According to GGA-PBEsol, ZrVCoSi₂ [I4̄m2] has an atomic volume of 14.3 Å³ per atom. According to GGA-PBEsol, HgZnSSe [R3m] (+1% uniaxial strain along [0001]) has an atomic volume of 24.0 Å³ per atom. According to GGA-PBE, SbPbPO₆ [P312] has an atomic volume of 13.4 Å³ per atom. At the r²SCAN level, TaNbAsP [Imm2] (+1.5% biaxial strain in the (001) plane) shows an atomic volume of 16.9 Å³ per atom. According to SevenNet-0+D3(BJ) (machine-learned potential), In₂GaAlSe₆ [P6̄m2] has an atomic volume of 24.5 Å³ per atom. According to PET-OMAD-S (machine-learned potential), LiAg₃ [I4/mmm] has an atomic volume of 16.0 Å³ per atom. At the PET-OMat-S (machine-learned potential) level, NaLiSb₂F₁₂ [R3̄m] (+1.6% biaxial strain in the (10-10) plane) shows an atomic volume of 17.5 Å³ per atom. At the rev-vdW-DF2 level, TaMoS₂Te₂ [P6̄m2] shows an atomic volume of 21.5 Å³ per atom. According to GGA-PBEsol, ordered Ge₀.₇₅Si₀.₂₅O₂ [P2] has an atomic volume of 8.8 Å³ per atom. According to r²SCAN, Nb5MoC3B3 [P3m1] (at 7.5 GPa) has an atomic volume of 11.3 Å³ per atom. At the vdW-DF-C09 level, B2 MgAg [Pm-3m] (+0.75% biaxial strain in the (111) plane) shows an atomic volume of 18.0 Å³ per atom. As measured, unstrained MgAg (Pm-3m) has a volume of 17.64 Å³/atom (diffraction). According to GGA-PBEsol, Ga₂AlN₃ [Cm] has an atomic volume of 11.1 Å³ per atom. At the GGA-PBE level, SrSc₂NbO₆ [R32] shows an atomic volume of 13.2 Å³ per atom. According to GGA-PBEsol, Ru₃NiSi₄ [Pm] has an atomic volume of 13.0 Å³ per atom. According to GGA-PBEsol, L12 ScAl₃ has an atomic volume of 16.9 Å³ per atom. According to LDA, BN [P6̄m2] (-0.8% biaxial strain in the (0001) plane) has an atomic volume of 8.6 Å³ per atom. When unstrained BN (F-43m) is measured, the volume is 5.91 Å³/atom (diffraction).